First-principles data

We ran BEEF-vdW on rock-salt NaBr and found that its energy of formation is -1.64 eV per atom. In the lab, it shows a formation enthalpy of -361.4 kJ/mol (B1, 298 K).
When Rh2TiSn (I4/mmm) is calculated with r2SCAN+D3, the energy of formation is -0.82 eV per atom.
We ran SCAN on L12 Pd3Sn (Pm-3m) and found that its volume is 15.8 Å³ per atom. As measured, it has a volume of 15.71 Å³/atom (diffraction).
When La1 Ni1 O2 (P4/mmm) is calculated with PBE+U (remark: in its own antiferromagnetic order), the net moment is 0.00 μB per atom.
We ran an optimally tuned hybrid with spin-orbit coupling on Ba3P3O10Cl (Pca21) (on the r2SCAN structure) and found that its calculated least direct gap is 8.86 eV.
We ran revPBE+D3 on rhombohedral PrAlO3 and found that its elastic constant C33 is 397 GPa, its elastic constant C44 is 121 GPa and its elastic constant C66 is 108 GPa.
When rhombohedral B4C (geometry optimized with r2SCAN) is calculated with evGW0, the calculated band gap is 2.79 eV. In the lab, B4C (R-3m) shows a band gap of 2.09 eV (optical measurements).
We ran revTPSS on Te1 Zn1 (F-43m) and found that its bulk modulus is 47 GPa. Experimentally, Te1 Zn1 (F-43m) has a bulk modulus of 51 GPa (zincblende).